First-principles data

Task: estimate the r2SCAN result for ZnCdSeTe [R3m, No. 160].
Answer: theoretical energy band gap 1.18 eV

Q: What does HSE06 give for Hg₂SSe [R3̄m, No. 166] (using the Pb₂SSe cell parameters)?
A: The theoretical energy band gap is 0.00 eV.

Q: What does PBE+D4 give for Ga2SeS [P-6m2]?
A: The theoretical energy band gap is 1.04 eV.

Q: What does r2SCAN+rVV10 give for Al₃B₃N₄As₂ [P3m1, No. 156]?
A: The theoretical energy band gap is 0.00 eV.

Q: What does LDA give for FeMgO₂ [R3̄m, No. 166] (uniaxial strain ε = +2% along [11̄00])?
A: The theoretical energy band gap is 0.00 eV.

Q: What does HSEsol give for a two-dimensional structure of copper(I) iodide?
A: The theoretical energy band gap is 3.38 eV.

Task: estimate the HSEsol result for GaSc₂N₃ [P3̄m1, No. 164] (using the Sc₂InN₃ cell parameters).
Answer: theoretical energy band gap 1.90 eV

Task: estimate the HSE03 result for TiHfN₂ [P4/mmm, No. 123].
Answer: theoretical energy band gap 0.00 eV

Q: What does PBEsol give for nickel(II) sulfide [Fm3̄m, No. 225] (+1% equibiaxial strain in (001))?
A: The theoretical energy band gap is 0.00 eV.
In the lab, unstrained NiS (hexagonal NiAs-type, low-temperature phase, P63/mmc) shows a band gap of 0.15 eV (single crystal, optical reflectivity).

Q: What does PBEsol give for Ge₃Si₃N₈ [R3, No. 146] (-0.8% equibiaxial strain in (0001))?
A: The theoretical energy band gap is 3.25 eV.

Task: estimate the PBEsol result for MoSiC₂ [P3m1, No. 156] (pressurized to 12 GPa).
Answer: theoretical energy band gap 0.00 eV

Task: estimate the HSE06@PBE result for ZrHf₂S₆ [P3̄m1, No. 164] (uniaxial strain ε = +0.75% along [11̄00]).
Answer: theoretical energy band gap 1.70 eV

Q: What does HSE06@PBE give for Sn₂SSe₃ [P3m1, No. 156] (-2.25% biaxial strain in (0001), no Poisson relaxation)?
A: The theoretical energy band gap is 1.04 eV.

Task: estimate the GW (G0W0 from PBEsol) result for titanium orthosilicate [Cmmm, No. 65] (+2% equibiaxial strain in (001)).
Answer: theoretical energy band gap 2.86 eV

Task: estimate the PBEsol result for NbTaNa₂O₆ [R3, No. 146].
Answer: theoretical energy band gap 2.56 eV

Task: estimate the PBEsol result for NaBiTiSnO6 [R3] (-3% uniaxial strain along [11-20]).
Answer: theoretical energy band gap 2.32 eV

Q: What does PBEsol give for Zn₄HgS₅ [R3m, No. 160]?
A: The theoretical energy band gap is 0.88 eV.

Q: What does HSE06 give for RbHClF [Ima2]?
A: The theoretical energy band gap is 6.57 eV.

Task: estimate the HSE06 result for Mo₂SSe₂Te [P3m1, No. 156].
Answer: theoretical energy band gap 0.82 eV

Task: estimate the GW (G0W0 from LDA) result for rutile-type CaBr2 [P42/mnm].
Answer: theoretical energy band gap 6.70 eV

Task: estimate the PBE result for SnSi₂O₆ [C2, No. 5] (uniaxial strain ε = +2% along [001]).
Answer: theoretical energy band gap 3.42 eV

Task: estimate the HSEsol result for BiTeF [P63mc].
Answer: theoretical energy band gap 1.55 eV

Q: What does PBE give for Al₆PAs₄Sb [R3, No. 146]?
A: The theoretical energy band gap is 1.45 eV.

Task: estimate the HSE06 result for Pb₂SSe [P4/mmm, No. 123] (+1.2% equibiaxial strain in (110)).
Answer: theoretical energy band gap 0.57 eV
In experiments on unstrained PbS0.5Se0.5 (alloy, Fm-3m), the band gap is 0.33 eV (300 K).